Calculated properties

r²SCAN gives A15 Mo3Sn (space group Pm-3n) a V/N of 16.6 Å3/atom.
GGA-PBEsol gives AlGaNAs (space group P2221) (under biaxial strain of +1% in the (010) plane) (remark: doubtful: the average over energy may be far from the value at the Fermi level itself, and can even change the other way) an electronic density of states near the Fermi level (within about 0.2 eV) of 0.181 states/eV per atom.
r²SCAN predicts that CdZnO2 (space group P4/mmm) (uniaxial [001] strain of +1.2%) has a V/N of 11.6 Å3/atom.
GGA-PBEsol predicts that Ba2Pd2SiGe5 (space group Amm2) (+1.2% shear strain between [010] and [100]) has an average nearest-neighbor distance ⟨dNN⟩ of 2.675 Å, a shortest Pd–X distance (X in the first shell) of 2.464 Å and a longest Pd bond length in the first coordination shell of 2.545 Å.
GGA-PBEsol predicts that CaPdAg4 (space group F-43m) (-0.5% biaxial strain in the (111) plane) (remark: without LO-TO splitting) has a top zone-centre optical mode of 273 cm^-1.
rVV10 gives SbSF (space group Pnma) a ΔEf of -1.27 eV per atom.
GGA-PBEsol predicts that CaS (space group P63/mmc) (uniaxial [11-20] strain of +0.5%) has a calculated VBM–CBM gap of 2.37 eV. As measured, unstrained CaS (Fm-3m) has a band gap of 4.41 eV.
MN12-L predicts that MgBaS2O8 (space group R-3) (+2.4% (10-10) biaxial strain, out-of-plane dimension fixed) has a calculated VBM–CBM gap of 6.44 eV.
r²SCAN predicts that Hg2Sn2STe2Se (space group Pm) (remark: doubtful: it includes the strain energy of another functional's geometry) has a ΔEf of -0.19 eV per atom.
DFT-LDA gives Al2In3As5 (space group Imm2) (remark: doubtful: it includes the strain energy of another functional's geometry) a ΔEf of -0.31 eV per atom.
r²SCAN gives Sn2AlCuO6 (space group R3) (external pressure of 8 GPa) (remark: without LO-TO splitting) a top zone-centre optical mode of 717 cm^-1.
r²SCAN predicts that GaIn5Co4Mn2 (space group I4/mmm) (remark: doubtful) has a V/N of 15.6 Å3/atom.
Stillinger-Weber (force field) predicts that Cd3Te2Se (space group Cmc21) has a V/N of 31.7 Å3/atom.
r²SCAN gives FeMnLaGe2 (space group I-4m2) (remark: without LO-TO splitting) a top zone-centre optical mode of 233 cm^-1.
r²SCAN+rVV10 predicts that Zr3MgN (space group Pmmm) has an electronic density of states near the Fermi level (within about 0.2 eV) of 0.503 states/eV per atom.
HSE predicts that α-Pt2Si (uniaxial [001] strain of +2%) has an electronic density of states near the Fermi level (within about 0.2 eV) of 0.200 states/eV per atom, a mean carrier speed at the Fermi energy of 13.05 10⁵ m/s, a ΔE vs. the undeformed cell of 3.329 meV per atom and a uniaxial stress (tension positive) of 3.622 GPa.
r²SCAN predicts that RbNaMg2Sb2 (space group P4mm) has a density of 3.450 g/cm^3, an average nearest-neighbor distance ⟨dNN⟩ of 3.114 Å, an a-axis lattice constant of 4.733 Å, a length of lattice vector c of 8.607 Å and an average distance from the Sb site to its 4 nearest neighbors of 2.908 Å.
HSE predicts that Y4PAsBi2 (space group P2/m) has a ΔEf of -1.45 eV per atom.
HSE predicts that MgHgSe2 (space group I-42d) (+2% uniaxial strain along [001], other dimensions held) has an average nearest-neighbor distance ⟨dNN⟩ of 2.620 Å, a shortest Se–X distance (X in the first shell) of 2.597 Å and a longest Se bond length in the first coordination shell of 2.690 Å.
GGA-PBEsol predicts that GaZnCoCu (space group F-43m) has a lowest zone-center optical phonon frequency (negative if imaginary) of 158.4 cm^-1.
DFT-LDA gives In2Zr (space group Fddd) a ΔEf of -0.16 eV per atom. As measured, In2Zr (I41/amd) has a formation enthalpy of -114.6 kJ/mol (298 K, drop solution calorimetry in liquid aluminium).
rev-vdW-DF2 gives GeGaAsS (space group P3m1) (remark: without LO-TO splitting) a top zone-centre optical mode of 316 cm^-1.
GFN1-xTB (tight binding) predicts that AlGa2As3 (space group P3m1) has a V/N of 23.2 Å3/atom.
DFT-LDA predicts that Zn2Cd2STe2Se (space group Pm) (remark: without LO-TO splitting) has a top zone-centre optical mode of 287 cm^-1.